rSCAN gives HgPb₂Br₄ in #12 a theoretical smallest direct gap of 1.842 eV.

vdW-DF3-opt1 gives Mg₂Zn₂S₂SeTe in #6 an E_form of -0.99 eV/atom.

hybrid DFT (HSE06) gives HfZr₃Au₈ in #71 an E_form of -0.60 eV/atom.

As measured, unstrained CaF2 (Fm-3m) has a smallest direct gap of 12.1 eV (far-UV reflectance). revPBE0 gives CaF2 in Fm-3m (+3% biaxial strain in the (110) plane, other dimensions held) a theoretical smallest direct gap of 10.29 eV.